Calculated properties

Compound & Space group & System & Theory & Computed band gap [eV] & experiment \\
\hline
PtBr₂ & No. 88 & - & HSE & 2.43 & - \\
LiBe(CO₃)F & No. 159 & - & HSE & 8.10 & - \\
As₂O₅ & No. 15 & - & HSE & 3.88 & - \\
Zn₃Al₂Te₆ & No. 1 & - & HSEsol & 2.25 & - \\
YScNiSi2 & C2/m & - & r²SCAN & 0.00 & - \\
K₂Ni₃O₄ & No. 166 & - & HSE & 3.52 & - \\
anticotunnite Na₂S & - & - & HSE & 3.22 & - \\
LuOCl & No. 166 & - & an optimally tuned hybrid with spin-orbit coupling & 7.76 & - \\
ZnBe₂N₂ & No. 115 & - & HSE & 4.34 & - \\
NaSbSe₂ & No. 166 & - & r²SCAN & 0.92 & NaSbSe2 (Fm-3m): band gap = 1.3 eV (298 K, approximate) \\
AsH₃ & No. 198 & - & HSE & 5.21 & - \\
Cd₃AsAt₃ & No. 38 & - & r²SCAN+rVV10 & 0.89 & - \\
PbCuF₄ & No. 15 & - & r²SCAN+rVV10 & 1.97 & - \\
Sr₂ZnTl & No. 225 & - & r²SCAN & 0.00 & - \\
NaLiMg2F6 & Immm & - & HSE & 9.39 & - \\
Cs₂UO₂Cl₄ & No. 12 & - & r²SCAN & 2.58 & - \\
NaPS2 & R-3m & - & HSE & 1.36 & - \\
NpO₂ & No. 225 & - & r²SCAN & 0.71 & NpO2 (Fm-3m): band gap = 2.85 eV (film, 295 K, optical absorption) \\
Sc2TcO5 & C2/c & - & r²SCAN & 1.72 & - \\
HgHfF₆ & No. 163 & - & HSE06 with spin-orbit coupling & 5.65 & - \\
NaSnN & No. 186 & - & vdW-DF-cx & 1.01 & - \\
RuP₄ & No. 92 & - & HSE & 1.50 & RuP4 (r, CdP4 type, P21/c): band gap = 0.38 eV (powder, 300 to 500 K, thermal gap, twice the resistivity activation energy, resistivity vs temperature) \\
EuPt₅InP₂ & No. 123 & - & r²SCAN & 0.00 & - \\
K₄Li₂Sc₄S₉ & No. 156 & NM calculation & r²SCAN & 0.81 & - \\